{"compound": "La2Ni2Ga3Al", "space_group": "Cmmm", "method": "MACE-MPA-0 (machine-learned potential)", "bulk modulus [GPa]": 75}
{"compound": "Ge4H", "system": "2D form, F-terminated in place of the outermost H", "method": "PBE", "remark": "doubtful", "distance from a substituent to the closest unsubstituted atom of the slab [Å]": 1.753}
{"compound": "Zn2SSe(10-10) surface", "space_group": "P63mc", "system": "13.4 Å thin film", "method": "PBE0@PBE", "ionisation energy [eV]": 6.6}
{"compound": "GaAlO3", "space_group": "R-3", "method": "PBE", "calculated energy band gap [eV]": 4.0, "observed": "GaAlO3 (alloy, R-3c): band gap 6.45 eV (film, XPS energy-loss onset)"}
{"compound": "Ni2SeTe", "space_group": "P4mm", "system": "2D form, 1-layer-thick film", "method": "r²SCAN", "remark": "doubtful: it includes the strain energy of another functional's geometry", "formation enthalpy [eV/atom]": -0.1}
{"compound": "SnSiC2", "space_group": "P-4m2", "method": "GW (G0W0 from PBEsol)", "calculated energy band gap [eV]": 1.7}
{"compound": "Cu2NI(100) surface", "space_group": "C2", "system": "7.0 Å thin film", "method": "PBEsol", "mean distance to the closest neighbouring atom [Å]": 1.966, "extent of the slab's atomic coordinates along the surface normal [Å]": 6.370, "minimum interatomic distance [Å]": 1.775}
{"compound": "Ta2WMo2", "space_group": "Fmmm", "system": "(010) surface, 6.8 Å film", "method": "PBE", "mean density of states in a window of roughly ±0.2 eV centred on EF [states/eV per atom]": 0.958}
{"compound": "Sn4S2TeSe", "system": "2D form", "method": "PBEsol", "ionisation energy [eV]": 4.2}
{"compound": "cubic boron phosphide(110) surface", "system": "9.6 Å thin film", "method": "HSE06@PBE", "calculated lowest direct band-gap energy E_dir [eV]": 2.328, "observed": "BP (F-43m): smallest direct gap 4.25 eV (film, photo- and electroreflectance)"}
{"compound": "HfZrAs4(100) surface", "space_group": "Pmn21", "system": "3.7 Å thin film", "method": "vdW-DF-C09", "calculated energy band gap [eV]": 0.0}
{"compound": "RbKGeF6", "space_group": "P3m1", "method": "PET-MAD-S 1.6 (machine-learned potential)", "Hill shear modulus [GPa]": 16.98, "VRH Young's modulus [GPa]": 43.30, "elastic constant C11 [GPa]": 66.17, "elastic constant C12 [GPa]": 22.67, "elastic constant C13 [GPa]": 16.59, "elastic constant C33 [GPa]": 48.65}
{"compound": "silica", "system": "(110)-oriented film, about 11 Å thick, with selenium in place of the outermost oxygen", "method": "PBEsol", "ionisation energy [eV]": 6.5}
{"compound": "Hg2STe(11-20) surface", "space_group": "R3m", "system": "4.3 Å thin film", "method": "LDA", "ionisation energy [eV]": 5.4}
{"compound": "HfSnO4", "space_group": "P21/c", "system": "(001) surface, 5.4 Å film", "method": "GLLB-SC", "calculated energy band gap [eV]": 5.0}
{"compound": "gamma-TiCu(101) surface", "system": "16.6 Å thin film", "method": "PBEsol", "mean density of states in a window of roughly ±0.2 eV centred on EF [states/eV per atom]": 0.817}
{"compound": "SiGe7", "space_group": "P3m1", "method": "PBEsol", "unit cell dimension a [Å]": 3.983, "cell length c [Å]": 13.03}
{"compound": "LaAc3", "space_group": "Pm-3m", "method": "PBEsol", "mean density of states in a window of roughly ±0.4 eV centred on EF [states/eV per atom]": 1.643, "maximum zone-centre phonon frequency ω_max of the modelled cell [cm^-1]": 89.15, "mixing energy relative to Ac and La in the Fm-3m structure [meV atom⁻¹]": 9.106}
{"compound": "Ga2Te2ClI", "space_group": "P2/m", "system": "2D form, thickness of 3 layers", "method": "HSE06@PBE", "remark": "doubtful", "E_vac − E_CBM [eV]": 4.2}
{"compound": "Mg2SSe(11-20) surface", "space_group": "R3m", "system": "6.2 Å thin film", "method": "PBE", "surface energy σ [J/m^2]": 0.5}
{"compound": "AlCu(11-20) surface", "space_group": "P-6m2", "system": "13.8 Å thin film", "method": "PBEsol", "mean distance to the closest neighbouring atom [Å]": 2.499, "extent of the slab's atomic coordinates along the surface normal [Å]": 12.56, "minimum interatomic distance [Å]": 2.432}
{"compound": "TiBrCl(100) surface", "space_group": "P4/nmm", "system": "11.5 Å thin film", "method": "PBEsol", "ionisation energy [eV]": 4.4}
{"compound": "SnCSi6", "space_group": "R3m", "method": "PBEsol", "unit cell dimension a [Å]": 7.461, "cell length c [Å]": 9.263, "mass density [g/cc]": 3.338, "mean distance to the closest neighbouring atom [Å]": 2.157, "minimum interatomic distance [Å]": 2.000}
{"compound": "aluminum nitride(110) surface", "space_group": "F-43m", "system": "15.5 Å thin film", "method": "PBE0@PBE", "E_vac − E_CBM [eV]": 2.2, "observed": "AlN (P63mc): electron affinity 1.9 eV"}
{"compound": "MgZnSiS4", "space_group": "Imma", "method": "PBEsol", "effective mass of electrons [m0]": 0.52}
{"compound": "Hg2ZnTe3(010) surface", "space_group": "Imm2", "system": "20.6 Å thin film", "method": "HSEsol", "calculated lowest direct band-gap energy E_dir [eV]": 0.948}
{"compound": "CdI2-type MgI2", "space_group": "P-3m1", "method": "HSE06@PBE", "calculated lowest direct band-gap energy E_dir [eV]": 4.699}
{"compound": "CuPt-type InGaP2(11-20) surface", "system": "8.0 Å thin film", "method": "PBEsol", "E_vac − E_CBM [eV]": 4.1}
{"compound": "Li15Si4", "space_group": "I-43d", "system": "neutral Si monovacancy, lithium-rich, 38 atoms/cell", "method": "PBE", "defect formation energy [eV]": 0.0}
{"compound": "chalcopyrite silver gallium sulfide(110) surface", "space_group": "I-42d", "system": "8.2 Å thin film", "method": "HSE06@PBE", "E_vac − E_CBM [eV]": 4.1}
{"compound": "CaCl2", "space_group": "Fm-3m", "system": "neutral O interstitial, 24-atom cell", "method": "PBE0@PBE", "calculated largest gap near EF [eV]": 6.644, "calculated energy gap between occupied and unoccupied states [eV]": 6.644, "observed": "undoped CaCl2 (Pnnm): band gap 10.5 eV (single crystal, XPS and quantum yield)"}
{"compound": "MgCu2-type SrAl2", "space_group": "Fd-3m", "method": "PW91", "mean density of states in a window of roughly ±0.4 eV centred on EF [states/eV per atom]": 0.502}